monoclinic SnGe4O9 (C2, monoclinic); HISS; calculated electronic band gap 5.18 eV
tetragonal YAl2 (I4/mmm, tetragonal); PBEsol (remark: doubtful); intraband plasma frequency ω_p (E ∥ c) 3.874 eV; out-of-plane (c-axis) ρλ product 18.38 10⁻¹⁶ Ω m²
cubic Ba4TeO3 (Pm-3m, cubic); OFR2 (remark: doubtful: the cell and its end members may not have kept one structure); enthalpy of mixing ΔH_mix from the Fm-3m end members BaO and BaTe 538.8 meV atom⁻¹
orthorhombic InCs2P (Amm2, orthorhombic); PET-MAD-S 1.6 (machine-learned potential); atomic volume 40.5 Å³ per atom
tetragonal ordered Mg0.25Cd0.5Zn0.25S (P-42m, tetragonal), on the lattice of MgCd2ZnSe4; PBEsol; calculated electronic band gap 1.29 eV
rhombohedral PtNi (R-3m, rhombohedral), +2.25% biaxial strain in the (10-10) plane; HLE17; density of states N(E) averaged over approximately E_F ± 0.2 eV 0.848 states/eV per atom; average Fermi velocity 4.306 10⁵ m/s; electron spin polarization in an energy window around E_F -61.54 %; maximum local spin moment 0.855 Bohr magnetons; vs experimental value: unstrained Ni0.5Pt0.5 (alloy, Fm-3m): ordered moment = 0.28 μB (for Ni, magnetic diffuse neutron scattering)
tetragonal Al2PtRu (P4/mmm, tetragonal); r2SCAN; heat of formation -1.01 eV/atom
orthorhombic Ni3MnCo4B4 (Amm2, orthorhombic); SevenNet-0 (machine-learned potential); isotropic aggregate V_S 3.273 km/s; elastic Debye temperature θ_D 528.5 K
CuPb2P3 (Imm2); PET-OMAD-S (machine-learned potential); B_0 61 GPa
HfIrCuAl (F-43m); PBEsol; elastic Debye temperature θ_D 244.8 K
orthorhombic MoTiGe2Si2 (Amm2, orthorhombic); r2SCAN; lowest q = 0 optical phonon frequency ν_opt (minus sign if imaginary) 136.9 1/cm
trigonal ordered Mg0.25Hg0.75S (P3m1, trigonal), +2.25% shear strain between [1-100] and [0001]; r2SCAN; lowest q = 0 optical phonon frequency ν_opt (minus sign if imaginary) 20.35 1/cm
hexagonal Zr4SbC2As (P-6m2, hexagonal); WC (remark: doubtful: the average over energy may be far from the value at the Fermi level itself, and can even change the other way); density of states N(E) averaged over approximately E_F ± 0.2 eV 0.522 states/eV per atom
tetragonal In2AgPS2 (I-4m2, tetragonal); SCAN (remark: doubtful: it includes the strain energy of another functional's geometry); heat of formation -0.47 eV/atom
MnPtNi2 (P4/mmm); HSE06 (remark: without LO-TO splitting); highest Γ-point phonon frequency 251 1/cm
tetragonal BiLa2O2 (I4/mmm, tetragonal), +0.8% biaxial strain in the (001) plane; r2SCAN; out-of-plane strain ε_⊥ for the (001) orientation -0.618 %
trigonal In2ScN3 (P-3m1, trigonal), -2.25% biaxial strain in the (0001) plane; PBEsol (remark: doubtful); ε_s 34.6
InAl3N4 (P3m1), at 16 GPa; PBEsol; atomic volume 10.8 Å³ per atom
Ba2HfPdO6 (Fm-3m); r2SCAN; atomic volume 13.6 Å³ per atom
hexagonal Pd2Te (P6_3/mmc, hexagonal); PBEsol; lowest q = 0 optical phonon frequency ν_opt (minus sign if imaginary) 81.12 1/cm
trigonal Na2Se (P-3m1, trigonal); HSE03; calculated minimum direct band gap 2.022 eV
rhombohedral ZnPt3Ca2 (R-3m, rhombohedral); optB86b-vdW; density of states N(E) averaged over approximately E_F ± 0.2 eV 0.320 states/eV per atom
NiCuTe (F-43m), -3% biaxial strain in the (001) plane, other dimensions held; PBEsol (remark: without LO-TO splitting); highest Γ-point phonon frequency 260 1/cm
rhombohedral CrRbS2 (R3m, rhombohedral), +2% biaxial strain in the (10-10) plane, other dimensions held; MS-PBEl; maximum local spin moment 3.076 Bohr magnetons; E(ε) − E(0) 6.607 meV atom⁻¹; half-trace of the in-plane stress tensor (compression negative) 2.406 GPa
hexagonal TeAsBr (P6_3mc, hexagonal); MACE-MPA-0+D3(BJ) (machine-learned potential); G_VRH 10.69 GPa; E_Hill 27.02 GPa; second-order elastic constant C11 57.48 GPa; second-order elastic constant C12 24.38 GPa; second-order elastic constant C13 9.17 GPa; second-order elastic constant C33 15.09 GPa
InGa5As6 (Pmm2); rev-vdW-DF2 (remark: doubtful: it includes the strain energy of another functional's geometry); heat of formation -0.28 eV/atom
tetragonal AuK3I2 (I4/mmm, tetragonal); HISS+SOC; B_0 11 GPa
SrHfO3 (R-3); HSE06; calculated minimum direct band gap 6.279 eV; vs experimental value: SrHfO3 (Pnma): band gap = 6.1 eV (film, spectroscopic ellipsometry)
laitakarite (Bi4Se3) (R-3m, rhombohedral), -1.5% uniaxial strain along [1-100]; SCAN+rVV10; atomic volume 30.0 Å³ per atom; vs experimental value: unstrained Bi4Se3 (R-3m): volume = 30.08 Å³/atom (diffraction)
triclinic ordered Mg0.5Hg0.5SnAs1.5P0.5 (P1, triclinic); r2SCAN; unit-cell edge length a 6.044 angstrom; b 6.087 angstrom; c-axis lattice parameter 7.309 angstrom; calculated density 5.462 g/cc; average nearest-neighbor distance ⟨d_NN⟩ 2.570 angstrom; minimum first-shell distance around Mg 2.542 angstrom
tiemannite (HgSe), +1% biaxial strain in the (110) plane; SCAN; E(ε) − E(0) 1.312 meV atom⁻¹; half-trace of the in-plane stress tensor (compression negative) 0.758 GPa
cubic AlYLaAg (F-43m, cubic); PBEsol (remark: without LO-TO splitting); highest Γ-point phonon frequency 211 1/cm